First-principles data

According to PBE, CsCl-type CaPd (Pm-3m) has a net spin moment of 0.00 μ_B/atom.
At the r2SCAN level, CsTi4Hg4 (No. 65) shows a net spin moment of 0.00 μ_B/atom.
At the HSE06 level, RbAcS2 (No. 166) shows a net spin moment of 0.00 μ_B/atom.
When Rb2S (Fm-3m) is measured, the density is 2.912 g/cm³ (C1) and the cohesive energy is 192 kcal/mol (298 K). According to r2SCAN, antifluorite Rb2S (No. 225) has a density of 2.87 g/cm³ and an E_coh of 2.70 eV atom⁻¹.
At the r2SCAN level, KTaN2 (No. 122) shows a volume of 18.4 Å^3/atom.
At the r2SCAN level, Li2ZnSi4 (No. 82) shows a net spin moment of 0.00 μ_B/atom.
According to a test of r2SCAN's magnetic order (no splitting calculated), tetragonal KCrF3 has a mean altermagnetic spin-splitting energy calculated with the HSE06 hybrid functional of 0.000 eV.
At the r2SCAN level, Cs2Al2Sb2O7 (P-3m1) shows a density of 4.41 g/cm³, an energy above the lowest-energy combination of other phases of -47 meV/atom and an E_coh of 4.90 eV atom⁻¹.
According to r2SCAN+D4, AlTeI7 (Pc) has an energy required to release solid I of 0.18 eV atom⁻¹.
At the r2SCAN+U level, KY2FeO5 (No. 71) shows a density of 4.80 g/cm³ and an energy above the lowest-energy combination of other phases of 43 meV/atom.
According to r2SCAN, Sc3Co4Si4 (Immm) (no spin) has a modulus of rigidity (G) of 97 GPa and a modulus of elasticity in tension of 242 GPa.
According to an optimally tuned hybrid with spin-orbit coupling, Y2ScH3Te3 (No. 189) has a theoretical bandgap of 1.88 eV.
According to r2SCAN+rVV10, ScSCl (No. 216) (without spin polarization) has a volume of 23.9 Å^3/atom.
According to r2SCAN, LaNbO4 (I41/a) has a net spin moment of 0.00 μ_B/atom.
At the PBE level, ErCo2B2 (I4/mmm) shows a ΔEf of -0.59 eV atom⁻¹.
When RbCl (NaCl type, Fm-3m) is measured, the band gap is 8.2 eV. According to HSE06, RbCl (No. 221) has a theoretical bandgap of 6.50 eV.
At the PBE level, Na4SiSe4 (No. 114) shows a modulus of rigidity (G) of 8.3 GPa and a modulus of elasticity in tension of 21 GPa.
In the lab, Rb2KMoF6 (Fm-3m) shows a density of 3.92 g/cm³ (elpasolite, powder). At the PBE level, Rb2KMoF6 (No. 225) shows a density of 3.56 g/cm³, an energy above the lowest-energy combination of other phases of 0 meV/atom and an E_coh of 4.19 eV atom⁻¹.
At the r2SCAN level, NaGaSi2N4 (No. 7) shows a volume of 10.7 Å^3/atom.
According to r2SCAN, PdBi (No. 12) has a net spin moment of 0.00 μ_B/atom.
According to r2SCANh, LuNbO4 (No. 13) has a net spin moment of 0.00 μ_B/atom.
Measurements on LuRu3B2 (P6/mmm) find a volume of 12.88 Å³/atom (diffraction). At the r2SCAN level, LuRu3B2 (No. 191) shows a volume of 12.8 Å^3/atom.
According to r2SCAN, TiOsPt2 (No. 123) has a ΔEf of -0.65 eV atom⁻¹.
According to r2SCAN+rVV10, BaZnAlF7 (I4mm) has a net spin moment of 0.00 μ_B/atom.